| Crystal | Space group | System | Method | Remark | Result | expt. |
|---|---|---|---|---|---|---|
| HfVCoSi₂ | No. 119 | - | HSE06 | doubtful: it includes the strain energy of another functional's geometry | E_form -0.08 eV per atom | - |
| Ti₂RuRh₅ | No. 139 | - | r2SCAN | - | E_form -0.59 eV per atom | - |
| RbCl₂ | No. 139 | (110) biaxial strain, ε∥ = +3%, ε⊥ = 0 | HISS | - | CBM effective mass 1.42 mₑ | - |
| Ti₆AgSe₈ | No. 148 | - | SevenNet-l3i5 (machine-learned potential) | - | atomic volume 23.0 Å³/atom | - |
| rock-salt LuBi | No. 225 | [001] axis strained by -1.5%, remaining dimensions unchanged | rev-vdW-DF2 | - | DOS within ~0.2 eV of EF 0.150 states/eV per atom; strain energy 3.040 meV per atom; uniaxial stress σ (positive in tension) -2.288 GPa | - |
| AlB2-type ZrB₂ | No. 191 | - | r2SCAN | - | DOS within ~0.2 eV of EF 0.104 states/eV per atom | - |
| Pb₂LaBiO₆ | No. 12 | - | r2SCAN | - | CBM effective mass 0.50 mₑ | - |
| NaBaAgGeS₄ | No. 82 | - | PET-OMat-S (machine-learned potential) | - | lowest optical phonon frequency at Γ (imaginary shown as negative) 25.02 cm^-1 | - |
| Ba3NiO4 | R-3c | - | HSE06 | - | calculated Eg 3.48 eV | - |
| GeBi₂Se₂Te₂ | No. 166 | - | rSCAN | - | DOS within ~0.2 eV of EF 0.397 states/eV per atom | - |
| TiCo | No. 221 | biaxial ε∥ = +2%, (110) plane | HSE06 | - | calculated Eg 0.00 eV | unstrained TiCo (Pm-3m): band gap = 0 eV (a metal, no gap) |
| Zn₂Hf₇O₁₆ | No. 148 | - | r2SCAN | - | calculated direct band gap 3.829 eV | - |
| BaSrZr₂O₆ | No. 225 | - | rigid-ion Morse (force field) | - | atomic volume 14.6 Å³/atom | - |
| SrIn | No. 63 | - | PBEsol | - | aggregate compressional wave velocity VP 3.222 km s⁻¹; polycrystalline shear wave velocity 1.857 km s⁻¹; θD from the mean sound velocity 190.2 K | - |
| RuAlCo | Pmm2 | - | r2SCAN | not the ground state | DOS within ~0.2 eV of EF 0.500 states/eV per atom; spin polarization ratio near the Fermi energy -11.48 %; largest local spin magnetic moment μ_spin 1.484 μB | - |
| Cs₂TaOBr₅ | No. 107 | - | PBEsol | doubtful | CBM effective mass 1.12 mₑ | - |
| RbCdSbCl₆ | No. 149 | biaxial ε∥ = +1.2%, (0001) plane | HSE06 | - | calculated Eg 4.29 eV | - |
| LaCo₁₂ | No. 139 | - | HSE06 | doubtful: it includes the strain energy of another functional's geometry | E_form -0.10 eV per atom | - |
| BaIrIn₂ | No. 63 | at p = 1 GPa | r2SCAN | - | a 4.473 Å; cell parameter along the b axis 11.46 Å; unit-cell parameter c 8.037 Å; density 9.014 g cm⁻³; average nearest-neighbor distance ⟨dNN⟩ 2.871 Å; shortest bond length from Ir to its first coordination sphere 2.796 Å | BaIrIn2 (Cmcm): a = 4.433, b = 11.513, c = 8.06 Å (diffraction, on the paper's own axes) |
| NaHSe | No. 11 | - | PBEsol | - | calculated direct band gap 2.345 eV | - |
| PbBi₂HfO₆ | No. 146 | - | MACE-MPA-0+D3(BJ) (machine-learned potential) | - | bulk elastic modulus 81 GPa | - |
| MgCd₂HgS₄ | No. 156 | - | PBEsol | doubtful | one-third of the trace of the high-frequency dielectric tensor 6.619; mean long-wavelength refractive index 2.573 | - |
| Mo4Co2CuNi | Pmm2 | - | r2SCAN | - | calculated Eg 0.00 eV | - |
| Cd2Hg4S3Se3 | P3m1 | +3.6% biaxial strain in the (0001) plane | PBEsol | - | atomic volume 28.0 Å³/atom | - |